Simulation summary

PBE0 gives CaBeCl4 (I41/a) a calculated electronic band gap of 7.6 eV. DFT (PBE) predicts that CaNH (P21/m) has a calculated electronic band gap of 2.0 eV. r2SCAN meta-GGA gives CaAuAl (Pnma) a calculated electronic band gap of 0.0 eV. HSE06 hybrid DFT gives Cs2VP2 (Ibam) a calculated electronic band gap of 0.7 eV. r2SCAN meta-GGA gives Pa3NiAs6 (P4/nmm) a calculated electronic band gap of 0.0 eV. HSE06 hybrid DFT gives Li2SrSn (Fm-3m) a calculated electronic band gap of 0.0 eV. HSE06 hybrid DFT gives NaAgMnTe2 (P3m1) a calculated electronic band gap of 1.7 eV. HSE06 hybrid DFT gives KYSe2 (R-3m) a calculated electronic band gap of 2.8 eV. In experiments on ThNCl (P4/nmm), the band gap is 3.79 eV (UV-vis diffuse reflectance). HSE06+D3 gives ThNCl (P4/nmm) a calculated electronic band gap of 3.5 eV. r2SCANh gives LiBaNbS4 (I-4) a calculated electronic band gap of 2.7 eV. HSE06 hybrid DFT gives LuGaTeO6 (P312) a calculated electronic band gap of 5.2 eV. r2SCAN meta-GGA gives ZrPdAuIn (F-43m) a calculated electronic band gap of 0.0 eV. r2SCAN+rVV10 gives BaNiC2 (P4/mmm) a calculated electronic band gap of 0.0 eV. HSE06 hybrid DFT predicts that Ge2N2S (Cmc21) has a calculated electronic band gap of 3.8 eV. PBE+U predicts that LiNiVF7 (C2) has a calculated electronic band gap of 1.3 eV. r2SCAN+D4 gives CI4 (I-42m) a calculated electronic band gap of 1.1 eV. HSE06 hybrid DFT predicts that BaBeSiO4 (P31c) has a calculated electronic band gap of 6.4 eV. HSE06 hybrid DFT predicts that Na2TiS3 (C2/m) has a calculated electronic band gap of 2.0 eV. HSE06 hybrid DFT predicts that Na2TiCl6 (R-3) has a calculated electronic band gap of 3.5 eV. r2SCAN+rVV10 gives FeTiS2I2 (Imm2) a calculated electronic band gap of 0.4 eV. r2SCANh gives Na2ZnS2 (Ibam) a calculated electronic band gap of 3.7 eV. HSE06 hybrid DFT gives CoV2O6 (C2) a calculated electronic band gap of 3.1 eV. HSE06 hybrid DFT predicts that Sr2Ag2C12Se3 (P1) has a calculated electronic band gap of 0.0 eV. Experiment gives RhAsS (phase not stated) a band gap of 1.2 eV. G0W0 with spin-orbit coupling predicts that RhAsS (Pmn21) has a calculated electronic band gap of 0.7 eV.